Calculated properties

Rb2TeCl2Br4 (I4/m), (101) surface, 18.3 Å film by rev-vdW-DF2 → theoretical band gap 2.24 eV
SrMgPd2Ga (I-4m2) by LDA → theoretical band gap 0.00 eV
Ba₂SrTaO₆(010) (C2/m), 12.1 Å film by HISS → theoretical band gap 0.00 eV
α-TeO2 (P41212) by HISS → theoretical band gap 4.65 eV; vs measured: optical gap 3.5 eV
Ag₂WSe₄ (I4̄2m), two-dimensional crystal, 1 layer by HISS → theoretical band gap 2.09 eV
SnS₂ (Fd3̄m) by MN15 → theoretical band gap 3.45 eV; vs measured: SnS2 (CdI2 type, berndtite, P-3m1): band gap 2.2 eV
Ga₃NPSb(112̄0) (P3m1), 7.5 Å film by HSE06 → theoretical band gap 0.95 eV
YPd₂Au₈(100) (C2/m), 7.2 Å film by PBEsol → theoretical band gap 0.00 eV
Cu₅Si(101̄0) (P6̄2m), 15.2 Å film by HSE12s → theoretical band gap 0.00 eV
Ni₂AuIn₄(101̄1) (R3̄m), 3.6 Å film by LDA → theoretical band gap 0.00 eV
Sc₂TeS(112̄0) (R3m), 7.5 Å film by HSE06 → theoretical band gap 0.00 eV
CdTaCu₄ (F4̄3m) by PBEsol → theoretical band gap 0.00 eV
Sr5Nb4O15 (P-3m1) by r2SCAN0 → theoretical band gap 5.20 eV; vs measured: Sr5Nb4O15 (P-3c1): band gap 4.04 eV (powder, diffuse reflectance onset)
InGa₂Al₃P₆(100) (C2), 17.6 Å film by WC → theoretical band gap 1.15 eV
NiAgZn₄ (C2/m) by HSE06 → theoretical band gap 0.00 eV
CdSn₅S₆ (C2/m) by GW (G0W0 from r2SCAN) → theoretical band gap 0.45 eV
ZnIr₂Pd₅ (Imma) by PBEsol → theoretical band gap 0.00 eV
Ta₂CSb₂ (R3̄m), two-dimensional crystal, 1 layer by r2SCAN+D3(BJ) → theoretical band gap 0.00 eV
Fr₂RbLuF₆ (Fm3̄m) by HISS → theoretical band gap 8.62 eV
ScNiSi₃ (Cmmm) by BEEF-vdW → theoretical band gap 0.00 eV
GdSeO₃Cl(010) (Pnma), 3.5 Å film by HISS → theoretical band gap 6.65 eV
Pb₃STeSe (C2) by HSE06 → theoretical band gap 0.77 eV
elpasolite K₂NaCrF₆ by PBEsol+DMFT → theoretical band gap 4.93 eV
GaAl4P4As (Cm), (010) surface, 3.9 Å film by TASK → theoretical band gap 3.08 eV